Calculated properties

vdW-DF3-opt2 gives Cs2AgBiCl6 double perovskite (Fm-3m) an incompressibility of 30 GPa.
GGA-PBE gives BGO (Bi₄Ge₃O₁₂) a G (polycrystalline average) of 39.3 GPa, an E_iso of 91.7 GPa, an orientation-averaged Poisson's ratio of 0.168, a C11 of 100 GPa, a C12 of 18.8 GPa and a C13 of 18.8 GPa. When it is measured, the C11 is 115.8 GPa (single crystal, 298 K) and the C12 is 27 GPa (single crystal, 298 K).
optB88-vdW gives Zn₂P₂S₆ (C2/m) a cell length a of 6.006 angstrom, a cell length b of 10.398 angstrom, a c lattice constant of 6.787 angstrom and a unit cell parameter beta of 107.10 °. When Zn2P2S6 (C2/m) is measured, a = 5.98, b = 10.347, c = 6.806 Å (295 K, powder XRD, on the paper's own axes).
HSEsol gives anatase TiO2 (I41/amd) a computed E_gap of 3.68 eV. Measurements on it find a band gap of 3.2 eV (anatase, bulk).
G₀W₀@r2SCAN, plus r2SCAN's shift by spin-orbit coupling gives orthorhombic GaLaO₃ (at the r²SCAN equilibrium geometry) a computed lowest direct bandgap of 5.97 eV. Experimentally, it has a band gap of 4.4 eV.
LAK gives beta-FeSO₄ a cell length a of 8.740 angstrom, a cell length b of 6.863 angstrom and a c lattice constant of 4.804 angstrom. When it is measured, a = 8.704, b = 6.801, c = 4.787 Å (293 K, diffraction, on the paper's own axes).
RPBE predicts that EuK₂GeSe₅ (P2₁/c) (remark: it relaxed far from the starting structure) has a volume of 32.5 Å³/atom. When it is measured, the volume is 29.22 Å³/atom (167 K, diffraction).
vdW-DF2 predicts that GdAl2 (Fd-3m) has a C33 of 143 GPa, a C44 of 47.8 GPa and a C66 of 47.8 GPa. When GdAl2 (Fd-3m) is measured, the C44 is 64.61 GPa (4 K, measured elastic constants).
vdW-DF3-opt2 gives Pb₃Y₅ (P6₃/mcm) a cell length a of 8.990 angstrom and a c lattice constant of 6.585 angstrom.
r²SCAN gives WB4 (P63/mmc) an incompressibility of 305 GPa. Measurements on WB4 (hexagonal hP10, P63/mmc) find a bulk modulus of 262.5 GPa (single crystal, 295 K, single-crystal X-ray diffraction under pressure to 54 GPa).
r²SCAN predicts that Fe₅Y₃O₁₂ (Ia3̄d) has a spin magnetic moment μS on the iron atom of 3.83 μ_B. Experiment gives it an ordered moment of 3.75 μB (garnet, for Fe, octahedral (a) site, polarized neutron diffraction).
HSEsol gives tetragonal GaAgS₂ (remark: the highest polar mode's) a TO phonon wavenumber at the Brillouin zone centre of 372 cm-1.
r²SCAN gives α′-V₂NaO₅ a cell length a of 3.587 angstrom, a cell length b of 11.250 angstrom and a c lattice constant of 4.810 angstrom. Experimentally, it has a = 11.316, b = 3.611, c = 4.797 Å (alpha' high-temperature orthorhombic, 300 K, X-ray diffraction, on the paper's own axes).
revPBE gives CsCl-type OsTi a volume of 15.0 Å³/atom. Experimentally, OsTi (Pm-3m) has a volume of 14.61 Å³/atom (diffraction).
HISS predicts that VCu₂RbS₄ (Ama2) (at the r²SCAN equilibrium geometry) has a computed lowest direct bandgap of 2.55 eV. Experimentally, VCu2RbS4 (Ama2) has a band gap of 1.45 eV (optical measurement).
HSE06+D3 gives scheelite HfGeO₄ a C33 of 368 GPa, a C44 of 90.4 GPa and a C66 of 115 GPa.
PBE+D3 predicts that Ni₃TeO₆ (R3) (remark: D3 may have made this false) has a volume of 10.5 Å³/atom. In experiments on it, the volume is 10.37 Å³/atom (292 K, diffraction).
r2SCAN0 predicts that ZnNa₂Ge₂S₆ (Cc) has a computed E_gap of 4.54 eV. Experimentally, it has a band gap of 3.25 eV.
MS2 gives NiTiSb (F4̄3m) a magnetic moment of 0.00 μB per atom.
LAK predicts that B2 TiNi (Pm-3m) has a volume of 14.2 Å³/atom. When TiNi (P21/m) is measured, the volume is 13.68 Å³/atom (diffraction).
vdW-DF3-opt2 gives SnCsI₃ (Pnma) (remark: it relaxed far from the starting structure) a cell length a of 8.929 angstrom, a cell length b of 12.336 angstrom and a c lattice constant of 8.195 angstrom. In the lab, SnCsI3 (Pnma) shows a = 10.35, b = 4.763, c = 17.684 Å (300 K, diffraction, on the paper's own axes).
MS2 predicts that KH₃Se₂O₆ (Pbcn) has a formation energy from the elements of -1.04 eV per atom. Measurements on KH3Se2O6 (Pbcn) find a formation enthalpy of -1329.1 kJ/mol (polycrystal, 298.15 K, solution calorimetry).
PBE0 predicts that ε-TeI₄ has a volume of 50.9 Å³/atom.
PBE0 gives MoPt2-type Pt₂V a volume of 14.7 Å³/atom. When Pt2V (Immm) is measured, the volume is 14.39 Å³/atom (diffraction).